{"formula": "CaPS3", "sg": "R-3", "case": "+4.5% uniaxial strain along [1-100]", "xc": "r2SCAN+D3(BJ)", "calculated direct gap Eg,dir [eV]": 3.112}
{"formula": "Ge3As2Sb", "sg": "C2/m", "case": "-1.5% biaxial strain in the (001) plane", "xc": "HSE06+D3", "calculated direct gap Eg,dir [eV]": 0.560, "strain-induced change in total energy [meV/atom]": 3.815, "⟨σ∥⟩ (tension positive) [GPa]": -1.516}
{"formula": "ilmenite-type ZnSiO3", "case": "+2% biaxial strain in the (10-10) plane, other dimensions held", "xc": "HSE12", "calculated direct gap Eg,dir [eV]": 6.141}
{"formula": "Sn2O3H2", "sg": "R-3", "xc": "HSE06+D3", "remark": "doubtful: two programs disagree under rev-vdW-DF2", "calculated direct gap Eg,dir [eV]": 3.902}
{"formula": "Ag2BaGeS3Se", "sg": "P21", "case": "-1% biaxial strain in the (100) plane", "xc": "HSE", "calculated direct gap Eg,dir [eV]": 1.602, "strain-induced change in total energy [meV/atom]": 0.973, "⟨σ∥⟩ (tension positive) [GPa]": -0.553}
{"formula": "ICl3", "sg": "P-1", "case": "at 1.5 GPa", "xc": "HSE06+D3", "calculated direct gap Eg,dir [eV]": 2.775, "reciprocal of the direction-averaged inverse hole effective mass [m0]": 1.904}
{"formula": "TeS", "sg": "P1", "case": "at 2 GPa", "xc": "BLYP", "calculated direct gap Eg,dir [eV]": 0.558}
{"formula": "In2CdS4", "sg": "R-3m", "case": "on the lattice of CdBi2S4", "xc": "LDA (VWN)", "calculated direct gap Eg,dir [eV]": 0.714, "experiment": "unstrained In2CdS4 (Fd-3m): smallest direct gap 2.5 eV (300 K, reflectivity)"}
{"formula": "HfCaN2", "sg": "I41/amd", "xc": "TM", "calculated direct gap Eg,dir [eV]": 0.158}
{"formula": "Ag2LiRbSe2", "sg": "C2/m", "xc": "evGW0@r2SCAN", "calculated direct gap Eg,dir [eV]": 3.969}
{"formula": "MgHgZnSe3", "sg": "Imm2", "xc": "HSE", "calculated direct gap Eg,dir [eV]": 1.598}
{"formula": "15R-SiC", "case": "+1.6% uniaxial strain along [1-100]", "xc": "WC", "calculated direct gap Eg,dir [eV]": 3.131, "experiment": "unstrained SiC (cubic, F-43m): smallest direct gap 6.0 eV (300 K)"}
{"formula": "PtNa2O3", "sg": "C2/m", "xc": "GW (G₀W₀@PBEsol)", "calculated direct gap Eg,dir [eV]": 3.205}
{"formula": "KCuH3", "sg": "I4/mmm", "case": "on the lattice of KAuH3", "xc": "HSEsol", "calculated direct gap Eg,dir [eV]": 2.300}
{"formula": "ScGe2BiTe5", "sg": "P3m1", "case": "-1% biaxial strain in the (0001) plane", "xc": "B1WC", "calculated direct gap Eg,dir [eV]": 1.260}
{"formula": "Sn3Si3N8", "sg": "Pm", "xc": "r2SCANh", "calculated direct gap Eg,dir [eV]": 2.882}
{"formula": "PdBa2S", "sg": "R-3m", "case": "on the lattice of Ba2PdSe", "xc": "HSE", "calculated direct gap Eg,dir [eV]": 1.215, "Hill-averaged shear modulus GH [GPa]": 17.24, "modulus of elasticity (Hill average) [GPa]": 42.71, "elastic modulus C11 [GPa]": 48.98, "elastic modulus C12 [GPa]": 14.94, "elastic modulus C13 [GPa]": 16.64}
{"formula": "CsGaTe2", "sg": "Ama2", "xc": "GGA-PBEsol", "calculated direct gap Eg,dir [eV]": 1.324}
{"formula": "quartz (SiO2)", "sg": "P3221", "xc": "DFT-LDA", "calculated direct gap Eg,dir [eV]": 6.123, "experiment": "SiO2 (P42/mnm): optical gap 8.75 eV (single crystal, 290 K, optical absorption threshold)"}
{"formula": "HP1-SiS2", "case": "+3.6% shear strain between [010] and [100]", "xc": "N12-SX", "calculated direct gap Eg,dir [eV]": 4.568, "reciprocal of the direction-averaged inverse hole effective mass [m0]": 1.614}
{"formula": "SiGe", "sg": "Cm", "xc": "DFT-LDA", "calculated direct gap Eg,dir [eV]": 0.298}
{"formula": "PbSn3Te4", "sg": "Pm-3m", "case": "at 3 GPa", "xc": "M08-HX", "calculated direct gap Eg,dir [eV]": 2.469}
{"formula": "SnCa2O4", "sg": "Pbam", "case": "+3% biaxial strain in the (100) plane", "xc": "HSE", "calculated direct gap Eg,dir [eV]": 4.261, "strain-induced change in total energy [meV/atom]": 18.26, "⟨σ∥⟩ (tension positive) [GPa]": 7.356, "experiment": "unstrained SnCa2O4 (Pbam): band gap 5.05 eV"}
{"formula": "Zr2Sn2S5Se3", "sg": "P3m1", "case": "at 8 GPa", "xc": "r2SCAN+D3(BJ)", "calculated direct gap Eg,dir [eV]": 1.304}
{"formula": "orthorhombic CaZrO3", "sg": "Pnma", "case": "at 4 GPa", "xc": "DD-r2SCANH", "calculated direct gap Eg,dir [eV]": 6.541}
{"formula": "ilmenite-type TiZnO3", "case": "+3% biaxial strain in the (0001) plane", "xc": "TM", "calculated direct gap Eg,dir [eV]": 3.214, "experiment": "unstrained TiZnO3 (R-3): band gap 3.1 eV"}
{"formula": "C6Cl2N4S2", "sg": "P21/c", "case": "at 6 GPa", "xc": "HSE06+D3", "calculated direct gap Eg,dir [eV]": 1.756, "reciprocal of the direction-averaged inverse hole effective mass [m0]": 2.172}
{"formula": "ScB3N4", "sg": "Cm", "xc": "HSE", "calculated direct gap Eg,dir [eV]": 2.436}
{"formula": "Zn3PbSSe3", "sg": "P3m1", "xc": "M05", "calculated direct gap Eg,dir [eV]": 2.953}
{"formula": "CsRb4I5", "sg": "Immm", "xc": "TPSSh", "calculated direct gap Eg,dir [eV]": 5.027}
{"formula": "Ac2MgO4", "sg": "I4/mmm", "xc": "GGA-PBEsol", "calculated direct gap Eg,dir [eV]": 2.564}
{"formula": "PbCu4SiS4Se2", "sg": "Cm", "xc": "HISS", "remark": "doubtful", "calculated direct gap Eg,dir [eV]": 0.280}